First-principles data

rock-salt VC by WC (remark: doubtful: it includes the strain energy of another functional's geometry) => energy of formation -0.49 eV per atom [experiment: formation enthalpy = -100.8 kJ/mol, or -0.5224 eV/atom (cubic, 298 K)]
Al4P3Sb (Cm), V_Al^{0} (site 4 of 4), 32-atom supercell, referenced to the pure elements by LAK (remark: doubtful: it includes the strain energy of another functional's geometry) => defect formation energy 4.91 eV
ZrGeSi (F222) by PBEsol => volume 16.9 Å³ per atom
SnO (Pmn21), nanosheet, 1 monolayer by LDA => theoretical band gap 2.52 eV [experiment: SnO (P4/nmm): optical gap = 4.2 eV (nanostructure, 1 layer, electron energy-loss onset)]